Calculated properties

When Sr2CaGa2P4 (P1) (+0.5% uniaxial strain along [100]) is calculated with hybrid DFT (HSE06), the computed band gap is 1.79 eV. When PtNi7 (#187) (ε_biax = -1.2% in the (0001) plane) is calculated with SevenNet-l3i5 (machine-learned potential), the E_strained − E_unstrained is 3.865 meV per atom and the mean biaxial stress (tension positive) is -4.681 GPa. When NaLiCa2Cl6 (#146) is calculated with DFT-PBEsol, the heat of formation is -2.20 eV/atom. When PtCuF6 (#148) (at a pressure of 4 GPa) is calculated with DFT (r2SCAN), the spin polarization around the Fermi energy is -100 % and the maximum local spin moment is 0.771 Bohr magnetons. When Al3ScO6 (#148) is calculated with MACE-MPA-0 (machine-learned potential), the bulk elastic modulus is 188 GPa. We ran DD-RSH-CAM on Ba2MgAs2 (Ibam) and found that its computed band gap is 1.30 eV. We ran DFT-PBEsol on Sn4SiGe3 (#25) and found that its density of states N(E) averaged over approximately EF ± 0.2 eV is 0.129 states/eV per atom. We ran MACE-MPA-0 (machine-learned potential) on GeSeS (#10) and found that its heat of formation is -0.06 eV/atom. We ran WC on NiTaNb2W4 (C2/m) (-1% biaxial strain in the (001) plane) and found that its computed band gap is 0.00 eV. We ran mBEEF on Mn2CrTe6 (#12) (remark: doubtful: it includes the strain energy of another functional's geometry) and found that its heat of formation is -0.34 eV/atom. We ran hybrid DFT (HSE06) on NbRuCoAl (F-43m) (remark: doubtful: it includes the strain energy of another functional's geometry) and found that its heat of formation is -0.69 eV/atom. When Cs2Rb2AuBr2Cl (#10) is calculated with rSCAN (remark: doubtful: it includes the strain energy of another functional's geometry), the heat of formation is -1.62 eV/atom. We ran DFT (r2SCAN) on LiNb3O8 (P21/c) (remark: doubtful: two programs disagree under PBEsol) and found that its electron band mass is 2.35 m_0. We ran SevenNet-0 (machine-learned potential) on SrZn2F6 (#12) and found that its bulk elastic modulus is 58 GPa. When Hf2TiSiO8 (#10) (at a pressure of 6 GPa) is calculated with GLLB-SC, the electron band mass is 1.71 m_0. When Y3Sc3RhPbSi (#174) is calculated with DFT (r2SCAN), the computed band gap is 0.00 eV. We ran hybrid DFT (HSE06) on Pt5CuSi (#123) (lattice parameters set to Pt5AgSi values) and found that its density of states N(E) averaged over approximately EF ± 0.2 eV is 0.592 states/eV per atom, its shear modulus (VRH average) is 61.77 GPa, its modulus of elasticity (Hill average) is 166.3 GPa, its C11 is 249.0 GPa, its C12 is 167.6 GPa and its C13 is 139.8 GPa. We ran PET-OMat-S (machine-learned potential) on Sr2Ag2CoO2Se2 (#139) and found that its C44 is 30.73 GPa, its ν (Hill average) is 0.288, its polycrystalline longitudinal sound velocity is 4.177 km/s, its isotropic aggregate VS is 2.278 km/s and its Debye temperature from elastic constants is 284.5 K. When Sb2O2Se (#71) is calculated with MACE-MPA-0 (machine-learned potential) (remark: without LO-TO splitting), the highest Γ-point phonon frequency is 266 cm-1. We ran MVS on Cs2InCrBr6 (#225) (remark: not the ground state) and found that its net spin moment is 0.30 μB/atom. When As2SO2 (#5) is calculated with HSE12, the computed Eg (direct) is 4.308 eV. When ScRhGa (#62) is calculated with PBEsol+DMFT, the largest long-lived d-shell local moment in the paramagnetic state is 0.024 Bohr magnetons, the largest instantaneous d-shell moment m_inst is 1.179 Bohr magnetons and the quasiparticle mass enhancement is 1.024. Measurements on Fe3N (P6322) find a saturation moment per atom of 1.5 μB (spontaneous magnetisation). We ran DFT-PBEsol on Fe3N (P6322) (spins up-down-up-down) and found that its net spin moment is 0.00 μB/atom. We ran DFT-PBEsol on SrIn2SnO6 (R-3) (+1% biaxial strain in the (0001) plane) and found that its average volume per atom is 15.8 Å^3/atom. When ZrPd2Cu (#139) (ε_biax = -1.5% in the (110) plane) is calculated with EAM (force field) (remark: doubtful: it relaxed to a cell whose proportions differ from the given one's by over 8%), the average volume per atom is 15.8 Å^3/atom. When PbGe3Si14C2 (#6) (ε_biax = -1% in the (100) plane) is calculated with DFT-PBEsol, the E_strained − E_unstrained is 2.193 meV per atom and the mean biaxial stress (tension positive) is -1.592 GPa. We ran GFN1-xTB (tight binding) on In3PAs2 (#44) (ε_biax = +0.8% in the (001) plane) and found that its E_strained − E_unstrained is 0.579 meV per atom and its mean biaxial stress (tension positive) is 0.424 GPa. We ran RPA@PBEsol on MnAuCoGe (#216) (remark: doubtful: it includes the strain energy of another functional's geometry) and found that its heat of formation is 0.10 eV/atom. We ran hybrid DFT (HSE06) on KCN5O2 (#9) (ε_biax = -1.5% in the (001) plane) (remark: doubtful) and found that its harmonic average of the effective mass of holes over crystal directions is 3.128 m_0. We ran hybrid DFT (HSE06) on CoRu3Ni3 (Imm2) and found that its computed band gap is 0.00 eV. When HFeOSe (Pm) (-3% biaxial strain in the (010) plane) is calculated with revTPSS (remark: doubtful), the spin polarization around the Fermi energy is 17.26 %. When NaSeO2F (#11) is calculated with SOGGA11, the electron band mass is 2.38 m_0.